DFT results

1. Al<sub>6</sub>CoGe<sub>2</sub> (P-6, hexagonal), -3% uniaxial strain along [11-20]: DFT (PBEsol) volume 16.1 Å³/atom
2. Zn<sub>5</sub>MgTe<sub>6</sub> (P3m1, trigonal): DFT (PBEsol) bulk modulus 47 GPa
3. AlB<sub>2</sub> (P6/mmm, hexagonal), on the lattice of MgB2: hybrid DFT (HSE06) calculated band gap 0.00 eV
4. GaInSSe (Pmn2<sub>1</sub>, orthorhombic), +1% biaxial strain in the (001) plane: DFT (r2SCAN) (remark: doubtful) electron effective mass 0.42 m_e
5. AlMo<sub>3</sub> (Fm-3m, cubic): DFT (r2SCAN) volume 15.3 Å³/atom
6. Re5Ni (P4/mmm): PET-OMat-S (machine-learned potential) formation energy 0.10 eV/atom
7. M-carbon (C): DFT (r2SCAN) shortest distance from C to another atom 1.498 Å
8. SrNaSb (P6<sub>3</sub>/mmc, hexagonal): DFT (PBEsol) shear modulus (Hill average) 12.05 GPa, Young's modulus (Hill average) 31.92 GPa, elastic constant C11 47.68 GPa, elastic constant C12 37.06 GPa, elastic constant C13 9.27 GPa, elastic constant C33 66.38 GPa
9. rutile-type ZrO2 (P42/mnm): DFT (PBEsol) volume 12.7 Å³/atom [lab value: ZrO2 (P21/c): volume = 11.74 Å³/atom (diffraction)]
10. NbNi3 (R-3m): SevenNet-0 (machine-learned potential) bulk modulus 238 GPa
11. Ni2Mo3O8 (P63mc): DFT (PBEsol) (remark: doubtful: a label or description may not fit the structure that was computed) density of states within about 0.4 eV of the Fermi level 0.412 states/eV per atom, spin polarisation near the Fermi level -36.19 %, largest spin moment on one atom 1.457 μB [lab value: ordered moment = 1.1 μB (hexagonal, polar honeycomb M2Mo3O8 type, single crystal, for Ni, 2 K, single-crystal neutron diffraction)]
12. C<sub>8</sub>H<sub>10</sub>N<sub>2</sub>O<sub>6</sub> (P1, triclinic): HSE06+D3 volume 9.1 Å³/atom [lab value: volume = 9.63 Å³/atom (293 K, diffraction)]
13. Ti<sub>2</sub>Al<sub>2</sub>O<sub>7</sub> (C2/c, monoclinic): mBEEF (remark: doubtful) hole mass (harmonic mean over directions) 2.997 m_e
14. SnZrHfSe<sub>6</sub> (P3m1, trigonal), at 0.5 GPa: DFT (PBEsol) change in volume -0.847 %
15. cubic TiLaO<sub>3</sub>, at 16 GPa: DFT (PBEsol) volume 11.1 Å³/atom [lab value: TiLaO3 (Pm-3m) at ambient pressure: volume = 12.05 Å³/atom (diffraction)]
16. SrBaAs<sub>2</sub>O<sub>6</sub> (Cm, monoclinic): DFT (r2SCAN) mean distance from the As site to its 6 nearest neighbours 2.178 Å
17. Al<sub>5</sub>Ni<sub>2</sub>RuCo<sub>2</sub> (P4mm, tetragonal), -1.5% uniaxial strain along [001]: DFT (r2SCAN) density of states within about 0.2 eV of the Fermi level 0.334 states/eV per atom, spin polarisation near the Fermi level 16.61 %, largest spin moment on one atom 0.654 μB
18. Cu2BiAlSe4 (I-42m): SevenNet-0 (machine-learned potential) lowest optical phonon at the zone centre (negative if imaginary) 31.31 cm⁻¹
19. GaZn<sub>2</sub>Co<sub>3</sub> (P-3m1, trigonal): PET-OMat-S (machine-learned potential) formation energy -0.11 eV/atom
20. HgSn<sub>2</sub>Pb<sub>2</sub>S<sub>5</sub> (Cm, monoclinic): DFT (r2SCAN) volume 25.9 Å³/atom
21. Ru<sub>2</sub>TaTiSi<sub>4</sub> (P4mm, tetragonal): DFT (PBEsol) density of states within about 0.2 eV of the Fermi level 0.652 states/eV per atom
22. Co<sub>3</sub>Mn<sub>8</sub>Nb (P3m1, trigonal): SevenNet-0 (machine-learned potential) elastic constant C44 27.07 GPa, Poisson's ratio (Hill average) 0.366, longitudinal speed of sound in a polycrystal 4.991 km/s, transverse speed of sound in a polycrystal 2.293 km/s, elastic Debye temperature 342.9 K
23. Cd5Cu (Cmmm): SCAN+rVV10 (remark: doubtful: the k-mesh, or the interpolation on it, may be too coarse) density of states within about 0.2 eV of the Fermi level 0.344 states/eV per atom
24. Ti$_2$Ir$_2$CoCuAl$_2$ (#115), spins parallel: WC magnetic moment 0.15 μB/atom